Simulation summary

NaNCO [R3m] was studied in DFT-PBE, where its E_form equals -0.97 eV per atom. Measurements on it find a formation enthalpy of -405 kJ/mol (298.15 K, critically evaluated thermochemical data).

Within PET-OMat-S (machine-learned potential), TiSi3C4 [P-4m2] is found to have an E_form of -0.15 eV per atom.

Hf3ZrN4 [Pm-3m] was studied in DFT-PBE (remark: doubtful: it includes the strain energy of another functional's geometry), where its E_form equals -1.87 eV per atom.

V3N [P6322] was studied in DFT-PBEsol, where its E_form equals -0.79 eV per atom.

Na3VSe4 [I-43m] was studied in DFT-PBEsol, where its E_form equals -0.87 eV per atom.

Within PET-MAD-S 1.6 (machine-learned potential), TaSiC2 [P3m1] is found to have an E_form of -0.11 eV per atom.

Within rev-vdW-DF2, NbRuSi [F-43m] is found to have an E_form of -0.27 eV per atom.

Within DFT (r2SCAN), HfTiN [Pmn21] is found to have an E_form of -1.37 eV per atom.

Within SevenNet-0 (machine-learned potential), TaNbMo [I4mm] is found to have an E_form of -0.21 eV per atom.

Within PET-MAD-S 1.6 (machine-learned potential), AlB2-type YB2 is found to have an E_form of -0.66 eV per atom.

Within DFT-PBE, NaLiN2O6 [R-3] is found to have an E_form of -0.96 eV per atom.

Within DFT-PBE, SrCd2Sb2 [P-3m1] is found to have an E_form of -0.52 eV per atom.

inverse perovskite Sc3InC was studied in DFT (r2SCAN), where its E_form equals -0.86 eV per atom.

TiMoAl2 [I4/mmm] was studied in DFT-PBEsol, where its E_form equals -0.32 eV per atom.

TiVC [R3m] was studied in MACE-MPA-0 (machine-learned potential), where its E_form equals -0.54 eV per atom.

TaW3 [Cmmm] was studied in rev-vdW-DF2, where its E_form equals -0.06 eV per atom.